B$_{4}$N$_{3}$Sb (No. 38) was studied in rVV10, where its volume equals 15.4 Å³ per atom.
CoPt3Ni2Si3 (P3m1) was studied in DFT (PBE), where its volume equals 14.7 Å³ per atom.
Within DFT (PBEsol), Ge2Sb2Se5 (Cm) is found to have a volume of 25.1 Å³ per atom.
Within r2SCAN meta-GGA, MgO (No. 216) is found to have a volume of 11.8 Å³ per atom. In the lab, MgO (Fm-3m) shows a volume of 9.34 Å³/atom (296 K, diffraction).